DFT results

When TlInS2 (thallium indium disulfide) (space group R-3m, No. 166) is calculated with DFT (r2SCAN), the computed smallest valence-to-conduction band separation at the same k-point is 1.61 eV. Measurements on TlInS2 (monoclinic layered, C2/c) find a smallest direct gap of 2.28 eV (300 K, optical measurements). When Er5Ga3 (space group P63/mcm) is calculated with DFT (r2SCAN), the heat of formation is -0.58 eV/atom. When BiLiNa2 (space group P63/mmc, No. 194) is calculated with r2SCAN+rVV10, the heat of formation is -0.55 eV/atom. We ran r2SCAN+rVV10 on La3SbSe3 (space group C2, No. 5) and found that its calculated density is 6.56 g cm⁻³, its energy relative to the most stable decomposition products is -2 meV atom⁻¹ and its cohesive energy (E_coh) is 5.49 eV/atom. We ran DFT (r2SCAN) on AuI2O6 (space group P21/c, No. 14) and found that its heat of formation is -0.12 eV/atom. We ran r2SCAN+rVV10 on LiInI4 (lithium tetraiodoindate) (space group I-4, No. 82) and found that its magnetic moment per atom is 0.00 μB per atom. We ran DFT (r2SCAN) on Be4NbSi (space group P-6m2, No. 187) and found that its calculated density is 4.16 g cm⁻³, its energy relative to the most stable decomposition products is 179 meV atom⁻¹, its cohesive energy (E_coh) is 4.50 eV/atom and its density of states at the Fermi level is 0.35 per eV per atom. We ran DFT (r2SCAN) on Ca4BaLi12 (space group P-6m2, No. 187) and found that its calculated density is 1.25 g cm⁻³, its cohesive energy (E_coh) is 1.71 eV/atom and its density of states at the Fermi level is 0.695 per eV per atom.